First-principles data

[r²SCAN] AgZn2GaS4 in I-42m: volume = 20.5 Å³ per atom
[r²SCAN] RbK2AmV2O8 in P-3m1: volume = 17.3 Å³ per atom
[r2SCAN+rVV10] KAgCdSe2 in Cmme: volume = 27.4 Å³ per atom
[r2SCAN+U] Ni2CoNpO8 in Cmmm: volume = 10.5 Å³ per atom
[r²SCAN] Pd8GaSn2 in Immm: volume = 16.3 Å³ per atom
[r2SCAN+rVV10] La6SiBi2Te3 in C2/m: volume = 34.2 Å³ per atom
[r2SCAN+rVV10] Cu3TiTe4 in P-43m: volume = 25.1 Å³ per atom
[r²SCAN] NiPd2Cu in Fm-3m: volume = 13.1 Å³ per atom
[r2SCAN+U] Na3Mg2FeO6 in C2/m: volume = 10.3 Å³ per atom
[r²SCAN] Sc2Cu4Ga3Al in P-4m2: volume = 15.7 Å³ per atom
[r²SCAN] potassium hexafluororuthenate(V) (KRuF6) in R-3m: volume = 14.9 Å³ per atom
[r²SCAN] Na5TlS4 in P2_1/m: volume = 23.5 Å³ per atom
[r²SCAN] Nb6RuZn in I4/mmm: volume = 17.0 Å³ per atom
[r2SCAN+rVV10] Na2BaSnS4 in I-42m: volume = 26.1 Å³ per atom
[r2SCAN+rVV10] LiAgPbBr4 in Imma: volume = 29.2 Å³ per atom
[r2SCAN+rVV10] Rb2RuCl5F in I4mm: volume = 25.5 Å³ per atom
[r2SCAN+rVV10] Rb3Sc2InS6 in C2/m: volume = 24.4 Å³ per atom
[r2SCAN+rVV10] U2H2BrCl3 in P3m1: volume = 22.0 Å³ per atom
[r²SCAN] Fr2AmO3 in Cmc2_1: volume = 24.9 Å³ per atom
[r2SCAN+rVV10] NpP2S7 in Fddd: volume = 25.5 Å³ per atom
[r²SCAN] CsPbInF6 in Imma: volume = 19.6 Å³ per atom
[r²SCAN] Sc2Cu6Zn in P-3m1: volume = 14.3 Å³ per atom
[r2SCAN+rVV10] C6H8AgIN2 in P-1: volume = 11.5 Å³ per atom; vs measured: volume = 12.27 Å³/atom (293 K, diffraction)
[r²SCAN] Ni2ZnGe2 in P-3m1: volume = 13.7 Å³ per atom
[r²SCAN] La2ZnAl3 in P6_3/mmc: volume = 22.0 Å³ per atom
[r²SCAN] BaPd2GaAl2 in Cmcm: volume = 20.2 Å³ per atom
[r²SCAN] ScCoP in P2_1/m: volume = 13.7 Å³ per atom
[r²SCAN] Ta3Ir4Zn in P4/mmm: volume = 15.3 Å³ per atom
[r²SCAN] MgMnTiS4 in Imma: volume = 20.0 Å³ per atom
[r²SCAN] Y5Au4Zn in P4/mmm: volume = 22.9 Å³ per atom
[r²SCAN] Zr5Bi3P in P6_3/mcm: volume = 22.3 Å³ per atom
[r²SCAN] La2Pd3P in Fmmm: volume = 22.0 Å³ per atom